| compound | space group | theory | remark | E_f [eV per atom] | experiment |
|---|---|---|---|---|---|
| monoclinic molybdenum(IV) telluride (MoTe2) | C2/m, No. 12 | mBEEF | doubtful: it includes the strain energy of another functional's geometry | -0.28 | MoTe2 (P21/m): formation enthalpy = -84 kJ/mol (powder, 298.15 K, quoted from O'Hare and Hope) |